Computed values

| formula | space group | system | theory | remark | cell volume per atom [Å³/atom] | lab value |
|---|---|---|---|---|---|---|
| orthorhombic ReFeB2 | Amm2 | - | r²SCAN | - | 9.1 | - |
| tetragonal AgCu7 | P4/mmm | - | HSE12s | - | 12.9 | - |
| rhombohedral SiGe | R-3m | +3% equibiaxial strain in (11-20) | GFN1-xTB (tight binding) | - | 24.0 | - |
| tetragonal Ba3SiSe5 | I4/mcm | - | GGA-PBEsol | - | 29.0 | - |
| cubic Cs3LiBr4 | Pm-3m | - | DFT-LDA | - | 40.1 | - |
| ZrRuFePb | F-43m | - | AM05 | - | 16.1 | - |
| hexagonal LiSrP | P-6m2 | +1.2% equibiaxial strain in (11-20) | r²SCAN | - | 23.0 | - |
| orthorhombic Nb3Ti2Mo | Amm2 | - | HSE | - | 17.1 | - |
| zinc-blende HgSe | F-43m | -1% equibiaxial strain in (110) | GGA-PBEsol | - | 28.6 | unstrained HgSe (F-43m): volume = 28.07 Å³/atom (diffraction) |
| Mg2Mn3O8 | P63mc | - | HISS | doubtful: the cells may differ in a second way, such as a distortion that only some of them made, so their differences needn't come from the stated change | 10.0 | - |
| CsGeSbI6 | P312 | at 1 GPa | GGA-PBEsol | - | 43.1 | - |
| Ga2Te5 | I4/m | +2.25% uniaxial strain along [100] | HSE | - | 33.4 | - |
| tetragonal Ga2CO | P-4m2 | - | SCAN+rVV10 | - | 12.0 | - |
| triclinic SnGe7Si4 | P1 | - | HISS+SOC | - | 22.4 | - |
| orthorhombic MgNiO2 | Pmmm | -1.5% [001] uniaxial strain | rigid-ion Morse (force field) | - | 9.3 | - |
| BaAuAl2Ge | I4mm | - | OFR2 | - | 21.9 | - |